How well do first-principles methods describe C6O10N10F2 (P21/c)?

Volume: calculated: r²SCAN+rVV10 12.04 Å³/atom | experiment: 12.67 Å³/atom (150 K, diffraction)